DFT results

Q: What does optB86b-vdW give for orthorhombic Ag2PdO2 (space group Immm)?
A: The atomic volume is 14 A^3/atom.
Experiment gives it a volume of 13.56 Å³/atom (diffraction).

Task: estimate the RPBE result for hexagonal Ce3Al.
Answer: a-axis length 6.805 Å and cell length c 5.382 Å
As measured, Ce3Al (P63/mmc) has a = 7.04, c = 5.45 Å (hexagonal).

Q: What does B3LYP give for tetragonal LaOCl (space group P4/nmm)?
A: The a-axis length is 4.165 Å and the cell length c is 7.060 Å.
Measurements on it find a = 4.119, c = 6.883 Å (PbFCl type).

Q: What does HSE06 hybrid DFT give for monoclinic CaAl4O7 (calcium dialuminate) (space group C2/c)?
A: The atomic volume is 12 A^3/atom.
Experiment gives it a volume of 12.42 Å³/atom (295 K, diffraction).

Task: estimate the r2SCAN meta-GGA result for gamma-CuI (space group F-43m).
Answer: C33 55.8 GPa, C44 23.9 GPa and C66 23.9 GPa
When it is measured, the C44 is 18.2 GPa (sphalerite).

Q: What does r2SCAN meta-GGA give for BaLa2In2S7 (space group Pbam)?
A: The atomic volume is 25 A^3/atom.

Task: estimate the RPBE result for 2H-molybdenum diselenide (remark: it relaxed far from the starting structure).
Answer: a-axis length 3.349 Å and cell length c 17.489 Å
Experiment gives MoSe2 (P63/mmc) a = 3.292, c = 12.936 Å (X-ray diffraction).

Q: What does r2SCAN meta-GGA give for cadmium tin phosphide chalcopyrite?
A: The atomic volume is 26 A^3/atom.

Q: What does r²SCANh give for pyrite iron(II) disulfide (space group Pa-3)?
A: The computed direct gap E_g^dir is 2.18 eV.

Task: estimate the revPBE+D3 result for YAG (YAG) (space group Ia-3d).
Answer: shear modulus (isotropic average) 106 GPa, polycrystalline Young's modulus E 264 GPa, isotropic Poisson's ratio 0.249, C11 314 GPa, C12 106 GPa and C13 106 GPa
In experiments on Y3Al5O12 (Ia-3d), the shear modulus is 113 GPa, the Young's modulus is 282 GPa (garnet, single crystal), the Poisson's ratio is 0.24, the C11 is 333.2 GPa (garnet, single crystal, 298 K) and the C12 is 113 GPa (cubic).

Task: estimate the MACE-MPA-0 (a learned potential that was trained on PBE), at its own relaxed structure and not DFT's result for α-diplatinum silicide (remark: in space group Fm-3m).
Answer: heat of formation -0.7 eV per atom
Experimentally, it has a formation enthalpy of -190 kJ/mol (298.15 K, calorimetry).

Q: What does r²SCAN with its own U and V give for orthorhombic perovskite samarium orthoferrite (on the r2SCAN+U structure) (remark: 4f moments left out)?
A: The Fe spin moment is 4.01 Bohr magnetons.
In experiments on it, the ordered moment is 3.692 μB (single crystal, for Fe, single-crystal neutron diffraction at 300 K).

Task: estimate the OFR2 result for kesterite-type copper zinc germanium sulfide.
Answer: atomic volume 18 A^3/atom

Task: estimate the B3LYP result for orthorhombic KGaSnSe4 (space group I222) (on the r2SCAN+rVV10 structure).
Answer: computed energy gap 2.9 eV
In the lab, KGaSnSe4 (γ, cubic, Pa-3) shows a band gap of 2.1 eV.

Q: What does B3LYP, Reuss's bound, as under hydrostatic pressure give for rhombohedral Tl3AsSe3 (thallium arsenic selenide) (space group R3m) (remark: it relaxed far from the starting structure)?
A: The bulk elastic modulus is 4 GPa.

Task: estimate the r²SCAN-L result for C14 Laves phase NbFe2 (space group P63/mmc).
Answer: a-axis length 4.786 Å and cell length c 7.982 Å
In the lab, it shows a = 4.83, c = 7.89 Å (C14).

Q: What does rev-vdW-DF2 give for orthorhombic SZO (space group Pnma)?
A: The a-axis length is 5.845 Å, the cell parameter along the b axis is 8.212 Å and the cell length c is 5.794 Å.
In the lab, it shows a = 4.101 Å (perovskite, on the paper's own axes).

Task: estimate the r²SCANh result for orthorhombic KNb3O8 (potassium triniobate) (space group Cmcm).
Answer: frequency of the highest optical mode at Γ with LO–TO splitting 1021 cm-1

Q: What does r2SCAN meta-GGA give for GaF3 (space group R-3c)?
A: The atomic volume is 12 A^3/atom.
When it is measured, the volume is 11.77 Å³/atom (293 K, diffraction).

Q: What does RPBE give for barium hexaferrite (BaFe12O19) (remark: the highest of several in any direction)?
A: The longitudinal optical phonon frequency at the Γ point is 571 cm-1.

Q: What does DFT-LDA give for brownmillerite-type dicalcium ferrite?
A: The shear modulus (isotropic average) is 63.3 GPa, the polycrystalline Young's modulus E is 165 GPa, the isotropic Poisson's ratio is 0.305, the C11 is 211 GPa, the C12 is 102 GPa and the C13 is 80.6 GPa.

Task: estimate the BEEF-vdW result for HoNiSb (space group F-43m).
Answer: a-axis length 6.363 Å
As measured, HoNiSb (F-43m) has a = 6.262 Å (MgAgAs type (half-Heusler)).

Q: What does PET-OMAD, harmonic, on a structure that the potential relaxed and DFT didn't give for rock-salt CaO (space group Fm-3m)?
A: The transverse optical phonon frequency at the Γ point is 270 cm-1.
Measurements on CaO (Fm-3m) find a zone-centre TO phonon of 286 cm⁻¹ (cubic, infrared reflectance).

Q: What does G0W0@r²SCAN give for orthorhombic Ba2YGaTe5 (space group Cmc21) (on the r2SCAN+rVV10 structure)?
A: The computed energy gap is 1.5 eV.
Experiment gives it a band gap of 1.08 eV (powder, diffuse reflectance).